{"compound": "boron sillenite (Bi12BO20)", "method": "r2SCAN+rVV10", "weighted surface energy of the Wulff shape [J/m²]": 0.67, "flatness of the equilibrium crystal shape": 1, "elongation of the equilibrium crystal habit": 1, "Wulff crystal sphericity": 0.97, "nanoparticle formation energy (size 5 nm) [eV per atom]": -1.327}
{"compound": "Ti3Co4Be7Si", "space_group": "R-3m", "system": "(0001) surface", "method": "r²SCAN", "surface energy [J/m²]": 2.24}
{"compound": "Fe2O3", "space_group": "Pna21", "method": "r2SCAN+U", "highest magnetic moment on any atom [μB]": 3.90, "magnetisation μ0M [T]": 0.00, "energy change from FM to the most stable non-FM ordering [meV per magnetic atom]": -234, "experimental value": "Fe2O3 (Pna21): ordered moment 3.9 μB (nanostructure, for Fe, neutron powder diffraction at 200 K), saturation moment per atom 0.09378 μB (nanostructure, 5 K, SQUID magnetometry)"}
{"compound": "CsNi3FeO8", "space_group": "R-3m", "method": "r2SCAN+U", "bulk modulus B [GPa]": 58}